Calculated properties

formula, symmetry, case, theory, result, experiment
Mn2LaSi2, "I4/mmm, No. 139", "(103) surface, no spin", r2SCAN meta-GGA, work function Φ 4.03 eV, -
GaCuPd4, "C2/m, No. 12", -, r2SCAN meta-GGA, average volume per atom 14.1 Å³/atom, -
AlMgLa3S7, "P6_3, No. 173", -, r2SCAN meta-GGA, modulus of rigidity (G) 31 GPa; Young's modulus 79 GPa, -
InZnON, "P3m1, No. 156", -, r²SCAN+rVV10, calculated density 6.34 g/cm^3; formation energy ΔE_cp relative to the most competing phases 62 meV atom⁻¹; atomisation energy per atom 3.84 eV per atom, -
Cs2SnTe4, Pnma, (301) surface, r²SCAN+rVV10, γ_surf 0.32 J/m², -
Ni7PtSi8, P-1, -, r2SCAN meta-GGA, mean formation energy of a set of vacancies 1.17 eV, -
Cu4Hf3Ge2, "P-62m, No. 189", (10-10) surface, r2SCAN meta-GGA, γ_surf 2.12 J/m², -
ordered Sn0.75Ge0.25, "P-4m2, No. 115", (001) surface, r²SCAN+rVV10, γ_surf 0.84 J/m², -
WV15P64, "C2, No. 5", -, r2SCAN meta-GGA, average volume per atom 16.5 Å³/atom, -
Ga2SrB2O7, "Cmcm, No. 63", neutral O vacancy, r²SCAN+rVV10, total magnetic moment change ΔM upon vacancy formation 0.00 μ_B, -
TlAuLi6, "R-3m, No. 166", -, r²SCAN+rVV10, modulus of rigidity (G) 10 GPa; Young's modulus 28 GPa, -
IrLi2Si3, "P6_3/mmc, No. 194", -, r2SCAN meta-GGA, E_f -0.51 eV per atom, -
Pd4CuAl, C2/m, (100) surface, the study of adsorption in the RPA (on RPBE's orbitals and structures), RPA site-preference energy of CO (top minus best other site) 0.09 eV, -
Ag2CdSnSe3S, P1, -, r2SCAN meta-GGA, calculated density 5.48 g/cm^3; formation energy ΔE_cp relative to the most competing phases -4 meV atom⁻¹; atomisation energy per atom 3.00 eV per atom, -
Ga2Ru, "Fddd, No. 70", -, DD-r²SCANH with spin-orbit coupling, calculated band gap 0.44 eV, band gap = 0.42 eV
Sr3InO, Pm-3m, -, r2SCAN meta-GGA, E_f -1.46 eV per atom, -
Co5Fe2, "C2/m, No. 12", (31-1) surface, r2SCAN meta-GGA, work function Φ 4.86 eV, -
Ir2PbO6, "P-31m, No. 162", -, r2SCAN meta-GGA, modulus of rigidity (G) 44 GPa; Young's modulus 114 GPa, -
2H-WTe2, P63/mmc, -, r²SCAN+D4, work function difference ΔΦ between the two faces of a free-standing layer 0.00 eV, -
ordered ZnTe0.5Se0.5, "R3m, No. 160", Ge substituting for Se, "the study of a defect (r²SCAN+rVV10, against HSE06's band edges, with one trapped carrier's self-interaction removed)", "mid-gap defect formation energy in the most favourable chemical-potential limit 1.59 eV; formation energy of the defect on its preferred site (Fermi level at midgap, most favourable chemical potentials) 1.59 eV", -
Ba2ZnO3, C2/c, (10-1) surface, r2SCAN meta-GGA, ionisation energy 3.61 eV, -
Bi2Mg2Ca, "P3m1, No. 156", -, r2SCAN meta-GGA, average volume per atom 30.5 Å³/atom, "Bi2Mg2Ca (P-3m1): volume = 29.57 Å³/atom (173 K, diffraction)"
PbBaOTe, "C2/m, No. 12", -, r²SCAN+rVV10, E_f -1.69 eV per atom, -
Ga3Zn3Sc2, "Pmmm, No. 47", C at an interstitial site, r2SCAN meta-GGA, E_bind (single C interstitial) -1.30 eV; volume change on inserting one C atom 9.6 Å3; net cell magnetic moment change ΔM for one added C atom 0.00 μ_B, -